ordered Cd0.5Zn0.5Te (R-3m, no. 166); vdW-DF-cx; average volume per atom 25.6 Å³/atom
InSbPAs (Pmm2, no. 25); PBEsol; density of electronic states g(E) within roughly 0.2 eV on either side of the Fermi level 0.294 states/eV per atom; avg. Fermi velocity v_F 7.366 10⁵ m/s
ordered Ge0.875Si0.125 (P3m1, no. 156); SevenNet-0 (machine-learned potential); formation enthalpy 0.00 eV per atom
KLaSn2O6 (P4/mmm, no. 123); PW91; theoretical minimum vertical band gap 1.716 eV
InGa2Al3P6 (Cm, no. 8); PBEsol+D3(BJ); theoretical band gap E_g 1.39 eV
VTiGe2 (Cmmm, no. 65); PBE; formation enthalpy -0.27 eV per atom
CuWO3 (Pm-3m, no. 221), in the LiWO3 lattice; PET-OMat-S (machine-learned potential) (remark: without LO-TO splitting); highest phonon wavenumber at q = 0 (without LO–TO splitting) 647 cm⁻¹
SnZrO3 (R3m, no. 160), -1% biaxial strain parallel to (0001); HSE06; theoretical band gap E_g 3.70 eV
KNbO2S (P4mm, no. 99); LAK; theoretical minimum vertical band gap 2.231 eV
t-zirconium(IV) oxide, -2% axial strain in the [110] direction; PBEsol; elastic strain energy 6.203 meV atom⁻¹; axial stress under uniaxial loading (tensile positive) -8.652 GPa
BaCu2O2 (I41/amd, no. 141); r²SCAN (remark: doubtful); cell length c 10.06 Å; shortest bond length from Ba to its first coordination sphere 2.626 Å; vs experiment: a = 5.722, c = 10.064 Å (diffraction)
β-trisilicon tetranitride, 4 GPa, relaxed from P63/m; PBE+D3; average volume per atom 10.5 Å³/atom; vs experiment: Si3N4 (P63/m) at ambient pressure: volume 10.40 Å³/atom (295 K, diffraction)
NbAl (P4/mmm); r²SCAN; density of electronic states g(E) within roughly 0.2 eV on either side of the Fermi level 0.504 states/eV per atom; avg. Fermi velocity v_F 5.738 10⁵ m/s
Rh3Pb2Se2 (R-3m, no. 166); r²SCAN; density of electronic states g(E) within roughly 0.2 eV on either side of the Fermi level 0.432 states/eV per atom; m.p. 1119 K; vs experiment: melting point 1121 K (powder, DTA peak in sealed silica ampoule)
rock-salt yttrium monoantimonide, at 2 GPa; PBEsol; lattice constant a 6.059 Å; mass density 6.290 g/cm³; average distance from each atom to its closest neighbor 3.030 Å; shortest bond length from Y to its first coordination sphere 3.030 Å; maximum distance from Y to its first-shell neighbors 3.030 Å; relative change in volume ΔV/V_0 -2.868 %; vs experiment: YSb (Fm-3m) at ambient pressure: a = 6.165 Å (single crystal, 293 K, single-crystal X-ray diffraction), density 5.97 g/cm³ (298 K)
Co3PO4F3 (R3); vdW-DF-cx (remark: doubtful: the gap is so narrow that the bands may be crossed or inverted); theoretical band gap E_g 0.14 eV
LaYAl2O6 (R32, no. 155), -1% axial strain in the [0001] direction; PBE; elastic strain energy 1.166 meV atom⁻¹; axial stress under uniaxial loading (tensile positive) -3.340 GPa
ordered AlP0.5As0.5 (Ima2, no. 46); GFN1-xTB (tight binding); incompressibility 69 GPa
ordered Sn0.25Si0.75 (P3m1, no. 156); PET-MAD-S 1.6 (machine-learned potential); G_H 40.72 GPa; isotropic Young's modulus in the Voigt–Reuss–Hill (VRH) scheme 102.7 GPa; stiffness matrix element C11 127.0 GPa; stiffness matrix element C12 47.47 GPa; stiffness matrix element C13 32.86 GPa; stiffness matrix element C33 165.8 GPa
ordered Nb0.25Ta0.75 (P4/mmm, no. 123); SevenNet-0 (machine-learned potential); average volume per atom 18.3 Å³/atom
BaPbTi2O6 (Pm, no. 6), -0.5% biaxial strain parallel to (001); PBE; effective mass of electrons 0.75 m0
ordered Ga0.5Al1.5S3 (R-3, no. 148); PBEsol; effective mass of electrons 0.23 m0
La4Hf3O12 (R-3, no. 148), in the La4Ti3O12 lattice; PBE; theoretical minimum vertical band gap 4.474 eV
SiPb (I-4m2, no. 119); PW91; average volume per atom 24.6 Å³/atom
Ni4In7Sb (R3m); SevenNet-0 (machine-learned potential) (remark: without LO-TO splitting); highest phonon wavenumber at q = 0 (without LO–TO splitting) 171 cm⁻¹
Ta3Co5C2 (P4/mbm, no. 127); PBE; formation enthalpy -0.05 eV per atom
Li2CrOF4 (Cmcm, no. 63); PBE+U; maximum local spin moment 2.390 Bohr magnetons
B4 zinc monoxide, -0.75% axial strain in the [11-20] direction; Tersoff (force field); average volume per atom 11.8 Å³/atom; vs experiment: unstrained ZnO (P63mc): volume 11.90 Å³/atom (293 K, diffraction)
ordered Hf0.5Ti0.5Ge (Cmmm, no. 65), in the HfTiSi2 lattice; PBE; density of electronic states g(E) within roughly 0.2 eV on either side of the Fermi level 0.465 states/eV per atom
PbTe (lead monotelluride), two-dimensional structure; PBEsol; VBM depth below vacuum 4.46 eV
CdSiN2 (R3m, no. 160), +1% biaxial strain parallel to (0001); HSE06; theoretical band gap E_g 0.56 eV
Mo4S3Se3Te2 (P3m1, no. 156); PET-OMat-S+D3(BJ) (machine-learned potential); incompressibility 55 GPa